Calculated properties

LuCoGaO4 (Cm), at 3 GPa
functional: r2SCAN
cell volume per atom: 11.7 Å³/atom

MoRh2Pt (Pmm2), uniaxially strained by +1.5% along [010]
functional: PBEsol
mean density of states in a window of roughly ±0.2 eV centred on E_F: 1.059 states/eV per atom
mean carrier speed at the Fermi energy: 3.586 10⁵ m/s
strain energy per atom: 3.861 meV per atom
uniaxial stress (tension positive): 5.731 GPa

MnFeAu4Ga2 (P4/mmm)
functional: PBEsol
density: 13.87 g cm⁻³
average nearest-neighbour interatomic distance: 2.719 Å
a: 4.431 Å
lattice parameter c: 6.329 Å
mean bond length between the Au site and its 12 nearest neighbours: 2.860 Å

USb2 (uranium diantimonide) (Pnma)
functional: MACE-MPA-0 (machine-learned potential)
cell volume per atom: 27.0 Å³/atom
experiment: USb2 (P4/nmm): volume 26.59 Å³/atom (diffraction)

Ir2CdGa (Fm-3m)
functional: PET-MAD-S 1.6 (machine-learned potential)
remark: without LO-TO splitting
highest optical phonon frequency at Γ: 207 cm-1

PtSn4 (Ccce)
functional: SevenNet-l3i5 (machine-learned potential)
formation enthalpy: -0.29 eV atom⁻¹

Pb3Sb2O8 (C2/m)
functional: r2SCAN+rVV10
cell volume per atom: 16.0 Å³/atom

HfZr3Co4Pt4In4 (P-43m)
functional: PBEsol+SOC
magnetic moment per atom: 0.34 μB per atom

K2Li4SbAs (Pmm2), +0.75% biaxial strain parallel to (001)
functional: r2SCAN
a: 4.628 Å
unit-cell parameter b: 6.948 Å
lattice parameter c: 6.360 Å
density: 2.457 g cm⁻³
average nearest-neighbour interatomic distance: 2.816 Å
shortest center-to-vertex distance in the K coordination polyhedron: 3.381 Å

Ta3W2Mo (Cmmm)
functional: EAM (force field)
compression modulus: 233 GPa

In2Ga2SSe3 (Pm)
functional: rev-vdW-DF2
formation enthalpy: -0.54 eV atom⁻¹

C2H9N4S4P (Cc)
functional: mBEEF
remark: doubtful: it includes the strain energy of another functional's geometry
formation enthalpy: -0.23 eV atom⁻¹

MgZn4S2Se3 (R3m)
functional: r2SCAN
density: 4.420 g cm⁻³
average nearest-neighbour interatomic distance: 2.391 Å
a: 3.965 Å
lattice parameter c: 48.57 Å
mean bond length between the Zn site and its 4 nearest neighbours: 2.420 Å

Mg2RuGa (P63/mmc)
functional: PET-OMAD-S (machine-learned potential)
remark: without LO-TO splitting
highest optical phonon frequency at Γ: 307 cm-1

Mg3Y3RhCuZn (P-62c)
functional: PBEsol
cell volume per atom: 20.8 Å³/atom

CsKZn2Sb2 (P-3m1)
functional: PET-OMat-S (machine-learned potential)
remark: without LO-TO splitting
highest optical phonon frequency at Γ: 187 cm-1